hybrid DFT (HSE06) predicts that double perovskite TaScBa$_{2}$O$_{6}$ [No. 225] has a calculated least direct gap of 4.70 eV, a density of 7.13 g/cm³ and an energy above competing phases of -88 meV/atom. Experimentally, it has a band gap of 4.66 eV (powder, diffuse reflectance).
DFT (r2SCAN) gives Ir$_{5}$FeLu$_{2}$B$_{2}$ [No. 127] a largest atomic moment of 3.43 μB, a magnetisation of 0.38 T, a size of the spin polarisation at Fermi level of 24 % and a lead of parallel spins over the best other order of 22 meV per magnetic atom.
DFT (r2SCAN) gives Al$_{3}$V$_{12}$C$_{8}$ [No. 193] a net moment of 0.0 μB/atom.
r2SCAN+U predicts that MoAlO$_{3}$ [No. 11] has a largest atomic moment of 1.72 μB, a magnetisation of 0.00 T and a lead of parallel spins over the best other order of -78 meV per magnetic atom.
r2SCAN+D4 predicts that GeS [Pnma] has a volume of 21 Å³/atom.
DFT (r2SCAN) gives Hg3BeS4 [I-42m] a density of 6.85 g/cm³, an energy above competing phases of 51 meV/atom and a cohesive energy of 2.55 eV/atom.
r2SCAN+D4 predicts that Sb$_{9}$Te [No. 164] has a volume of 31 Å³/atom.
DFT (r2SCAN) gives FeTa$_{4}$SiB$_{2}$ [No. 140] (elements: metals) an energy of the cheapest swap of two unlike atoms of 1.46 eV.
DFT (r2SCAN) predicts that Zr$_{2}$KON$_{2}$ [No. 156] has an energy of formation of -2.0 eV/atom.
hybrid DFT (HSE06) gives Ir$_{2}$Ba$_{3}$O$_{9}$ [No. 164] a calculated least direct gap of 2.03 eV.
DFT (r2SCAN) gives the (130) surface of Zr$_{5}$Ge$_{3}$Te [No. 63] a surface energy of 1.4 J/m2.
DFT (r2SCAN) gives HgSiS3 [Pnma] a shear modulus of 11 GPa and a Young's modulus of 27 GPa.